DFT (PBE) run on hexagonal Nb₂Tb₃B₁₀ (P6/mmm), spin-unpolarized finished: volume = 11 Å^3/atom
r2SCAN meta-GGA run on hexagonal CoMn₃LuB (P6/mmm) finished: volume = 14 Å^3/atom
r2SCAN meta-GGA run on orthorhombic Sr₂Ba₃As₄ (Cmc2₁) finished: volume = 33 Å^3/atom
r2SCAN meta-GGA run on kiddcreekite (WSnCu₆S₈) finished: volume = 21 Å^3/atom
r2SCAN meta-GGA run on orthorhombic Al₂NiCa₆ (Immm) finished: volume = 30 Å^3/atom
r2SCAN+rVV10 run on tetragonal CuNaRb₂Cl₆ (I4/mmm), spin-unpolarized finished: volume = 26 Å^3/atom
r2SCAN+D4 run on Ga2SeS2 (Imm2) finished: volume = 22 Å^3/atom
HSE06 hybrid DFT run on LiBC2O6 (I-42d) finished: volume = 10 Å^3/atom
r2SCAN meta-GGA run on orthorhombic BePtTi (Pnma) finished: volume = 14 Å^3/atom
r2SCAN+U run on triclinic V₂OF₅ (P1) finished: volume = 13 Å^3/atom
r2SCAN meta-GGA run on Ni3CoO4 (R-3m) finished: volume = 9 Å^3/atom
r2SCAN meta-GGA run on tetragonal Bi₃La₃SrTe (P4/mmm) finished: volume = 37 Å^3/atom
r2SCAN meta-GGA run on CaCu2F9 (P321) finished: volume = 13 Å^3/atom
DFT (PBE) run on monoclinic LuB₃O₆ (P2₁) finished: volume = 9 Å^3/atom
HSEsol run on AlBS3 (P-1) finished: volume = 20 Å^3/atom
r2SCAN+rVV10 run on rhombohedral Sc₂CS (R3̄m) finished: volume = 15 Å^3/atom
DFT (PBEsol) run on hexagonal VNb₄S₈ (P6₃/mmc) finished: volume = 17 Å^3/atom
r2SCAN meta-GGA run on orthorhombic LuCa₂TlO₅ (Cmc2₁) finished: volume = 14 Å^3/atom
r2SCAN meta-GGA run on orthorhombic Zr₂MgN₃ (Immm) finished: volume = 12 Å^3/atom
r2SCAN+D4 run on rhombohedral Zr₂AsTe₂ (R3̄m) finished: volume = 26 Å^3/atom
r2SCAN+U run on hexagonal FeCsO₃ (P6₃/mmc) finished: volume = 17 Å^3/atom
r2SCAN+rVV10 run on trigonal BaMn₂As₂ (barium manganese arsenide) (P3̄m1) finished: volume = 25 Å^3/atom
r2SCAN+rVV10 run on tetragonal Rb₂Si₃Cl₁₄ (P4̄2m) finished: volume = 35 Å^3/atom
r2SCAN meta-GGA run on rhombohedral CrFe₃O₆ (R3) finished: volume = 10 Å^3/atom
r2SCAN+rVV10 run on CsTiCl3 (Imm2) finished: volume = 27 Å^3/atom
PBE+D3 run on monoclinic S₅Cl₆O₄ (C2) finished: volume = 23 Å^3/atom
r2SCAN meta-GGA run on monoclinic Ba₂AsO (C2/m) finished: volume = 34 Å^3/atom
r2SCAN meta-GGA run on cubic NiAcO₃ (Pm3̄m) finished: volume = 12 Å^3/atom
r2SCAN meta-GGA run on orthorhombic FeMn₂NaO₆ (Pmc2₁) finished: volume = 9 Å^3/atom
HSEsol run on Nowotny–Juza lithium zinc arsenide finished: volume = 17 Å^3/atom
r2SCAN meta-GGA run on tetragonal Sr₂RhO₄ (distrontium rhodate) (I4/mmm) finished: volume = 14 Å^3/atom
r2SCAN meta-GGA run on matlockite-type lead bromide fluoride finished: volume = 23 Å^3/atom [observed: volume = 22.10 Å³/atom (diffraction)]